Calculated properties

r²SCAN run on Ba2PBr (Fd-3m) finished: electronic contribution to the dielectric constant from r2SCAN = 5.21
r²SCAN run on RbAuBr2 (I-42m) finished: electronic contribution to the dielectric constant from r2SCAN = 3.67
r²SCAN run on KNaB2O4 (Pmn21) finished: electronic contribution to the dielectric constant from r2SCAN = 2.21
r²SCAN run on LaHS (P63/mmc) finished: electronic contribution to the dielectric constant from r2SCAN = 6.71
r²SCAN run on Lu2MgSe4 (Fd-3m) finished: electronic contribution to the dielectric constant from r2SCAN = 5.71
r²SCAN run on Ba2LuTaO6 (Fm-3m) finished: electronic contribution to the dielectric constant from r2SCAN = 4.35
r²SCAN run on Sr2Bi2O2Se3 (C2/m) finished: electronic contribution to the dielectric constant from r2SCAN = 8.42
r²SCAN run on Ba2SnP4 (I-42d) finished: electronic contribution to the dielectric constant from r2SCAN = 8.92
r²SCAN run on Na2MgC4 (I-42d) finished: electronic contribution to the dielectric constant from r2SCAN = 2.43
r²SCAN run on Tl3CdSbO5 (C2/m) finished: electronic contribution to the dielectric constant from r2SCAN = 5.67
r²SCAN run on Ba3Cu2S2F4 (Fmmm) finished: electronic contribution to the dielectric constant from r2SCAN = 3.90
r²SCAN run on Sr2PbO4 (Pbam) finished: electronic contribution to the dielectric constant from r2SCAN = 4.25
r²SCAN run on Cs3Rb3Au2(N3)4 (C2/m) finished: electronic contribution to the dielectric constant from r2SCAN = 3.52
r²SCAN run on SnSe (Cmc21) finished: electronic contribution to the dielectric constant from r2SCAN = 15.52 [measured: SnSe (Pnma): electronic permittivity = 16 (single crystal, along c, 295 K, far-infrared reflectance)]
r²SCAN run on Be2AlF7 (R-3) finished: electronic contribution to the dielectric constant from r2SCAN = 1.72
r²SCAN run on Cs2NaBiCl6 (Fm-3m) finished: electronic contribution to the dielectric constant from r2SCAN = 2.97
r²SCAN run on perovskite SrHfS3 (Pnma) finished: electronic contribution to the dielectric constant from r2SCAN = 7.35
r²SCAN run on elpasolite Cs2KAlF6 (Fm-3m) finished: electronic contribution to the dielectric constant from r2SCAN = 2.18
r²SCAN run on CsAg2I2Cl (P4/mmm) finished: electronic contribution to the dielectric constant from r2SCAN = 4.06
r²SCAN run on Sr2VN3 (C2/c) finished: electronic contribution to the dielectric constant from r2SCAN = 6.11
r²SCAN run on Rb2SnO2F2 (I4/mmm) finished: electronic contribution to the dielectric constant from r2SCAN = 2.84
r²SCAN run on NaBeAs (P4/nmm) finished: electronic contribution to the dielectric constant from r2SCAN = 7.26
r²SCAN run on matlockite-type BiOBr finished: electronic contribution to the dielectric constant from r2SCAN = 5.75
r²SCAN run on Rb2Be3(CN2)4 (C2) finished: electronic contribution to the dielectric constant from r2SCAN = 2.75
r²SCAN run on LiAuCl2 (P42/mcm) finished: electronic contribution to the dielectric constant from r2SCAN = 3.13
r²SCAN run on matlockite PbClF finished: electronic contribution to the dielectric constant from r2SCAN = 4.30
r²SCAN run on TlInBr2 (R-3m) finished: electronic contribution to the dielectric constant from r2SCAN = 5.37
r²SCAN run on Ba3Y2O6 (I4/mmm) finished: electronic contribution to the dielectric constant from r2SCAN = 3.86
r²SCAN run on CaAlSiH (P3m1) finished: electronic contribution to the dielectric constant from r2SCAN = 12.22
r²SCAN run on NaLi3Cl4 (Pm-3m) finished: electronic contribution to the dielectric constant from r2SCAN = 2.68
r²SCAN run on anatase TiO2 (I41/amd) finished: electronic contribution to the dielectric constant from r2SCAN = 5.99 [measured: electronic permittivity = 6.25 (anatase, single crystal, from square of refractive index)]
r²SCAN run on Cs3GaPb4 (Cmc21) finished: electronic contribution to the dielectric constant from r2SCAN = 7.04